Simulation summary

compound; space group; case; functional; remark; result; observed
FeNiCo2Ge8; Immm; -; r²SCAN+rVV10; -; volume per atom 16.6 A^3/atom; -
MgCd3S2Se2; R3m, rhombohedral; -; WC; -; volume per atom 20.5 A^3/atom; -
CsKAg2Te2; P-3m1; -; PET-OMAD-S (machine-learned potential); -; K0 25 GPa; -
Zr2TiVN4; I4/mmm, tetragonal; keeping the Zr2TiNbN4 lattice; DFT (PBEsol); -; total magnetic moment per atom 0.18 μ_B/atom; -
CoMo3; Immm, orthorhombic; uniaxial ε_[001] = +1%, ε⊥ = 0; HISS; -; total magnetic moment per atom 0.59 μ_B/atom; -
B2NP; R3m, rhombohedral; (10-10) biaxial strain, ε = +4.5%; GFN1-xTB (tight binding); -; "E_strain 56.96 meV/atom; mean in-plane stress (negative in compression) 21.19 GPa"; -
AgTaNb2W4; C2/m, monoclinic; -; r2SCAN meta-GGA; -; resistivity ρ at 300 K 28.3 μΩ·cm; -
LaPt3Al2; P6/mmm, hexagonal; -; r²SCAN-L; doubtful; density of electronic states g(E) within roughly 0.4 eV on either side of the Fermi level 0.457 states/eV per atom; -
Ga3AlPSb3; Cm; +2% biaxial strain in the (010) plane; PET-OMat-S (machine-learned potential); -; "E_strain 7.158 meV/atom; mean in-plane stress (negative in compression) 2.030 GPa"; -
NiSi; P4/nmm, tetragonal; -; HSE06 hybrid DFT; -; "density of electronic states g(E) within roughly 0.2 eV on either side of the Fermi level 0.211 states/eV per atom; average Fermi velocity 7.595 10⁵ m/s"; -
Hf2TaSe4Te2; P3m1, trigonal; +0.5% [1-100] uniaxial strain; HSE06+D3(BJ); -; computed bandgap 0.00 eV; -
Ti3Co2Cu; P4/mmm, tetragonal; -; DFT-LDA; doubtful: it includes the strain energy of another functional's geometry; formation energy per atom -0.27 eV/atom; -
TiSe; Pnma, orthorhombic; -; SevenNet-l3i5 (machine-learned potential); -; volume per atom 17.7 A^3/atom; volume = 17.56 Å³/atom (diffraction)
InVO4; F-43m, cubic; -; HSE06 hybrid DFT; -; formation energy per atom -2.03 eV/atom; -
Nb3Au2; I4/mmm, tetragonal; uniaxial ε_[100] = +3%, ε⊥ = 0; HSE06 hybrid DFT; without LO-TO splitting; top zone-centre optical mode 246 1/cm; -
Cd5ZnSeS3Te2; Cm; -; rev-vdW-DF2; -; computed lowest direct band-gap energy E_dir 0.314 eV; -
TaCo2B4; Immm; -; SCAN+rVV10; -; density of electronic states g(E) within roughly 0.2 eV on either side of the Fermi level 0.253 states/eV per atom; -
Pt5Au; P4/mmm, tetragonal; (001) biaxial strain, ε = +2.4%; HSE06 hybrid DFT; -; computed bandgap 0.00 eV; -
BaCaAg2AsP; C2/m; -; HSE06 hybrid DFT; -; computed bandgap 0.63 eV; -
CsKBrI; R3m, rhombohedral; -; PBEsol+SOC; -; average electron effective mass 0.35 m0; -
RbNa2H3; Immm; +1.5% uniaxial strain along [001]; PET-MAD-S 1.6 (machine-learned potential); -; lowest optical phonon frequency at Γ (imaginary shown as negative) 79.62 1/cm; -
Ti3Pt3Ge2Si; P3m1, trigonal; -; MS2; doubtful: it includes the strain energy of another functional's geometry; formation energy per atom -0.88 eV/atom; -
CsRhS2; Immm, orthorhombic; -; DFT (PBEsol); -; formation energy per atom -0.70 eV/atom; -
In2MnMgF6; Fm-3m; -; DFT (PBEsol); -; "G_VRH 25.54 GPa; VRH-averaged elastic modulus E 68.80 GPa; second-order elastic constant C11 114.4 GPa; second-order elastic constant C12 55.18 GPa; second-order elastic constant C44 23.13 GPa; highest spin moment of any atom 4.359 μB"; -
CdHg3Se2Te2; Cmm2; -; DFT (PBEsol); -; K0 46 GPa; -
CoP; Pnma, orthorhombic; -; HSE06 hybrid DFT; -; computed bandgap 0.00 eV; -
TaV2 Laves phase; Fd-3m, cubic; -; HISS; -; density of electronic states g(E) within roughly 0.2 eV on either side of the Fermi level 1.168 states/eV per atom; -
Al3GaN3P; Cm, monoclinic; -; r2SCAN meta-GGA; -; "max. Γ phonon freq. (computed cell) 671.3 1/cm; ΔE_mix vs. Cm Ga4N3P and Cm Al4N3P 4.877 meV/atom"; -
MnP-type WP; Pnma, orthorhombic; -; SCAN; -; density of electronic states g(E) within roughly 0.2 eV on either side of the Fermi level 0.354 states/eV per atom; -
ZrSn2S5Se; P3m1, trigonal; -; HSE06+D3(BJ); -; K0 43 GPa; -
Li2YGaTe4; I-4, tetragonal; -; DFT-LDA; -; volume per atom 31.4 A^3/atom; -
PtSe2; R-3m, rhombohedral; 0.5 GPa; r²SCAN+D3(BJ); without LO-TO splitting; top zone-centre optical mode 232 1/cm; -